DFT results

Rb3InV2O8 (P-3m1); r2SCAN; density: 4.28 g/cm³; energy above competing phases: -11 meV/atom; cohesive energy: 5.02 eV/atom
TlCuFeS2 (Cc); r2SCAN; formation energy: -0.39 eV/atom
frankdicksonite (barium difluoride); PBE; calculated band gap: 6.73 eV; vs experimental value: band gap 10.6 eV
ScIn2Sn2 (Cmmm); r2SCAN; volume: 24.7 Å³/atom
Mn2FeNi (P4/mmm); r2SCAN; density: 7.25 g/cm³; energy above competing phases: 85 meV/atom; cohesive energy: 4.01 eV/atom; states at Fermi level: 0.50 per eV per atom
HfOSe (P213); r2SCAN; formation energy: -2.63 eV/atom
Na6OTe2 (Fm-3m); r2SCAN+rVV10; volume: 24.3 Å³/atom
MoPt3 (Pmmm); the RPA on formation and cohesion (on PBEsol's orbitals); formation energy by the RPA: -0.29 eV per atom
distrontium copper trioxide (Immm); r2SCAN; density: 5.48 g/cm³; energy above competing phases: -32 meV/atom; cohesive energy: 4.99 eV/atom
U3AsP3 (R3c); r2SCAN; formation energy: -1.18 eV/atom
UZrO5 (C2/c); r2SCAN+rVV10; density: 6.76 g/cm³; energy above competing phases: 30 meV/atom; cohesive energy: 7.20 eV/atom
beta-nickel diarsenide; r2SCAN; volume: 16.3 Å³/atom; vs experimental value: volume 16.29 Å³/atom (diffraction)
Rb2AgYCl6 (Fm-3m); r2SCAN+rVV10; density: 3.28 g/cm³; energy above competing phases: 28 meV/atom; cohesive energy: 3.87 eV/atom
Cs5AuSn4 (P-1); r2SCAN; volume: 50.1 Å³/atom
CeNiPt4 (P-6m2); r2SCAN; calculated band gap: 0.00 eV
cobalt(II) pyroarsenate (P-31m); r2SCAN+U; volume: 13.6 Å³/atom; vs experimental value: Co2As2O7 (P-1): volume 11.81 Å³/atom (295 K, diffraction)
Li5CuS3 (I-4m2); HSE06; calculated band gap: 3.40 eV
HfGe2O6 (P42/mnm); PBE; volume: 10.8 Å³/atom
Tl3NbTe4 (I-43m); r2SCAN+rVV10; density: 7.13 g/cm³; energy above competing phases: 36 meV/atom; cohesive energy: 3.36 eV/atom
CaCu2Se2 (P-3m1); r2SCANh; calculated least direct gap: 1.85 eV; density: 5.51 g/cm³; energy above competing phases: 12 meV/atom
Cs2NaTlBr6 (Fm-3m); r2SCAN; formation energy: -1.46 eV/atom
MnFe2TcO6 (R32); r2SCAN+U; formation energy: -1.76 eV/atom
As4S7 (P1); r2SCAN+D4; volume: 30.0 Å³/atom
LiTaOsSn (F-43m); r2SCAN; volume: 15.8 Å³/atom
CuIrS3 (P3m1); r2SCAN; bulk modulus: 128 GPa
Zn4TlAs3 (P4/mmm); r2SCAN+rVV10; shear modulus: 18.6 GPa; Young's modulus: 49.2 GPa
Ruddlesden–Popper Cs2SnI2Cl2; HSE06; calculated band gap: 2.02 eV; vs experimental value: optical gap 2.62 eV
Sr2NiIrO6 (I4/m); r2SCAN; density: 7.19 g/cm³; energy above competing phases: -32 meV/atom; cohesive energy: 5.17 eV/atom
TaNiSi (P-62m); r2SCAN; volume: 13.3 Å³/atom
bismuthyl fluoride (P4/nmm); HSE06; calculated least direct gap: 3.28 eV; vs experimental value: band gap 3.6 eV (direct)
CsAs4O6F (Amm2); rev-vdW-DF2; formation energy: -1.49 eV/atom
TcIrAl2 (Fm-3m); r2SCAN; density: 10.51 g/cm³; energy above competing phases: 81 meV/atom; cohesive energy: 5.84 eV/atom; states at Fermi level: 0.80 per eV per atom